Calculated properties

With PET-MAD-S 1.6 (machine-learned potential), we obtain for CsRbCa2P2 [No. 99] a mean atomic volume of 34 Å³/atom.
Calculations on HfSe3 [No. 11] with r2SCAN+D3(BJ) (remark: without LO-TO splitting) yield an ω_max(Γ) of 294 1/cm. Experiment gives HfSe3 (P21/m) a highest zone-centre phonon of 295 cm⁻¹ (298 K, Ag mode, Raman).
With TASK, we obtain for CdS [No. 160] a computed minimum vertical band gap of 2.689 eV. Measurements on CdS (P63mc) find a band gap of 2.58 eV (at 1.3 K).
Calculations on CoPt [No. 51] with TM (remark: not the ground state; doubtful: it includes the strain energy of another functional's geometry) yield a ΔH_f of -0.1 eV/atom. Experiment gives CoPt (P4/mmm) a formation enthalpy of -26.8 kJ/mol (ordered).
With BEEF-vdW, we obtain for Pt3Al [No. 140] a density of states within about 0.4 eV of the Fermi energy of 0.553 states/eV per atom.
With GGA-PBEsol, we obtain for GaAlBN3 [No. 44] a total (electronic + ionic) dielectric constant of 12.
Calculations on NSe2O [No. 2] (2 GPa) with r2SCAN+D3(BJ) yield a mean atomic volume of 18 Å³/atom.
Calculations on W2N [P63/mmc] with PET-OMAD-S (machine-learned potential) (remark: without LO-TO splitting) yield an ω_max(Γ) of 583 1/cm.
With GGA-PBEsol, we obtain for Ta5V [No. 65] ((010)-plane biaxial strain: +1.5%) (remark: without LO-TO splitting) an ω_max(Γ) of 213 1/cm.
Calculations on Nb2Ni2GeSi [No. 99] with WC (remark: doubtful: it includes the strain energy of another functional's geometry) yield a ΔH_f of -0.6 eV/atom.
Calculations on Li2SiSe3 [No. 9] with TASK (remark: doubtful) yield a reciprocal of the direction-averaged inverse hole effective mass of 1.873 m_0.
Calculations on Pb4SSeTe2 [No. 25] with MS-B86bl yield a ΔH_f of -0.4 eV/atom.
With r2SCAN+D3(BJ), we obtain for CaCdSi [No. 129] a density of states within about 0.2 eV of the Fermi energy of 0.178 states/eV per atom.
Calculations on ZnNbF6 [No. 149] with DFT-LDA yield a density of states within about 0.2 eV of the Fermi energy of 1.316 states/eV per atom.
Calculations on ZrPdAl2 [No. 63] with GGA-PBEsol yield a computed band gap of 0.0 eV.
With r2SCAN meta-GGA, we obtain for Ba2NiAgAs2 [No. 187] (remark: doubtful) a basal-plane resistivity due to electron-phonon scattering at 300 K of 26.32 uOhm cm, a c-axis ρ_e-ph at 300 K of 7144 uOhm cm, a total EPC strength λ of 0.436 and a conduction-electron mean free path at 300 K of 10.98 nm.